DFT results

We ran r²SCAN on Ir2TiGa (space group Fm-3m) and found that its density of states within about 0.2 eV of the Fermi level is 1.225 states/eV per atom and its mean Fermi velocity is 1.943 10⁵ m/s. We ran r²SCAN on tetragonal ZrOS and found that its volume is 14 Å³ per atom. Experimentally, ZrOS (P213) has a volume of 15.40 Å³/atom (diffraction). We ran r²SCAN on As4Te3 (space group R-3m) (-0.8% biaxial strain in the (0001) plane) (remark: doubtful) and found that its density of states within about 0.2 eV of the Fermi level is 0.106 states/eV per atom. We ran MACE-MPA-0 (machine-learned potential) on Co2In (space group C2/m) and found that its bulk modulus is 119 GPa. We ran PET-OMat-S (machine-learned potential) on FeAu2Ga (space group Fm-3m) (remark: not the ground state) and found that its volume is 16 Å³ per atom. When TaMo15 (space group Pm-3m) (+0.5% biaxial strain in the (001) plane) is calculated with HSE06, the density of states within about 0.4 eV of the Fermi level is 0.448 states/eV per atom, the energy relative to the unstrained cell is 1.473 meV/atom and the mean in-plane stress, positive in tension is 2.894 GPa. When AuNbS3 (space group P2_1/m) is calculated with r²SCAN+D3(BJ), the median energy of the optical transitions is 3.145 eV. When CdBe2ZnS4 (space group P3m1) is calculated with PBEsol, the static dielectric constant is 9. When Mg2C3 (space group Pnnm) is calculated with HSE06, the lattice constant a is 5.266 Å, the lattice constant b is 6.395 Å, the lattice constant c is 3.717 Å, the density is 2.246 g/cm³ and the mean distance to the nearest neighbour is 1.668 Å. Measurements on Mg2C3 (Pnnm) find a = 5.279 Å (powder X-ray diffraction, on the paper's own axes) and a density of 2.204 g/cm³ (X-ray). We ran vdW-DF3-opt1 on FeSi-type PtAl (+1.5% uniaxial strain along [110]) and found that its density of states within about 0.2 eV of the Fermi level is 0.214 states/eV per atom. We ran PBEsol on Ti4Ru3Cu (space group C2/m) and found that its density of states within about 0.4 eV of the Fermi level is 0.598 states/eV per atom and its energy relative to the Pmmm order is 0.360 meV/atom. We ran LDA on Co2Pt2Ni3 (space group C2/m) (remark: doubtful: it includes the strain energy of another functional's geometry) and found that its formation energy is 0.0 eV per atom. When LiAg2TaSe4 (space group I-4) (-3% uniaxial strain along [100]) is calculated with PBEsol (remark: doubtful), the hole mass (harmonic mean over directions) is 1.292 m_e. We ran r²SCAN on Fe6GaSi (space group R-3m) and found that its net magnetic moment is 1.8 μB per atom. When CaZnO2 (space group Pmmn) (-2.4% biaxial strain in the (001) plane) is calculated with rigid-ion Morse (force field), the volume is 11 Å³ per atom. We ran HSE06 on Ag2ZnSnS4 (space group I-42m) (at 4.5 GPa) and found that its theoretical smallest direct gap is 1.534 eV. When KIBr2 (space group R-3m) is calculated with PBEsol+D3, the volume is 44 Å³ per atom. We ran HLE17 on XeF4 (space group I4/m) (at 4 GPa) (remark: doubtful) and found that its mean electron effective mass is 2.54 electron masses. We ran r²SCAN on Ba5SrLa2In8 (space group I4/mmm) and found that its formation energy is -0.6 eV per atom. When MgCd4Zn2Te7 (space group Imm2) (+2% uniaxial strain along [100], other dimensions held) is calculated with PBEsol, the hole mass (harmonic mean over directions) is 0.190 m_e, the energy relative to the unstrained cell is 2.352 meV/atom and the uniaxial stress, positive in tension is 1.298 GPa. We ran HSE06 on famatinite (Cu3SbS4) (+1% uniaxial strain along [001], other dimensions held) (remark: doubtful) and found that its theoretical smallest direct gap is 0.449 eV. As measured, unstrained Cu3SbS4 (famatinite, I-42m) has a band gap of 0.74 eV (298 K). We ran r²SCAN on HfNb2P (space group Cmcm) (+4.5% biaxial strain in the (001) plane, other dimensions held) and found that its density of states within about 0.2 eV of the Fermi level is 0.399 states/eV per atom, its energy relative to the unstrained cell is 77.90 meV/atom and its mean in-plane stress, positive in tension is 14.66 GPa. When Ga3BN3P (space group Cm) is calculated with HSE06 (remark: doubtful), the theoretical smallest direct gap is 0.609 eV. We ran PET-OMat-S (machine-learned potential) on Mn2Fe3Co2 (space group Cm) (+1.8% shear strain between [010] and [001]) and found that its energy relative to the unstrained cell is 0.815 meV/atom and its shear stress is 1.297 GPa.